Formula	Space group	System	Method	Result	observed
Ga4Al4P5As3	Pmm2, no. 25	-	HSE	computed minimum direct band gap 2.201 eV	-
Y3LuC3	Cc, no. 9	-	HSE	computed minimum direct band gap 1.128 eV; harmonic average of the effective mass of holes over crystal directions 0.238 mₑ	-
Sr2SBr2	R-3m, no. 166	-	GW (G0W0 from HSE06)	computed minimum direct band gap 6.238 eV	-
Ca8Te3SeF8	C2/m, no. 12	at the lattice parameters of Ca8Te3SeH8	HSE12s	computed minimum direct band gap 2.547 eV	-
Cu2Ga2SSe3	P1	-	AM05	computed minimum direct band gap 0.421 eV	CuGaS0.5Se1.5 (alloy, I-42d): band gap 1.87 eV (experimental value quoted from Samanta)
BiNS2F6	Cmmm, no. 65	+0.75% [100]/[010] shear strain	GW (G0W0 from HSE06)	computed minimum direct band gap 5.643 eV	-
LiSr4TaNb2O12	I4/mmm	-	MS1	computed minimum direct band gap 3.154 eV	-
Li2CAs2	I4/mmm, no. 139	-	HSE06@PBE	computed minimum direct band gap 1.159 eV	-
C2Cl2FNS	P212121	-	HSE06+D3	computed minimum direct band gap 5.262 eV	-
Si2CN4	Aea2	-4.5% biaxial strain in the (010) plane, other dimensions held	GFN1-xTB (tight binding)	computed minimum direct band gap 3.784 eV	-
Sr2Hf2ZrO8	C2/m	-	HSE	computed minimum direct band gap 5.939 eV	-
ZnTa2O6	P42/mnm, no. 136	+1.5% equibiaxial strain in (100)	DFT-LDA	computed minimum direct band gap 2.479 eV	unstrained ZnTa2O6 (Pbcn): band gap 4.36 eV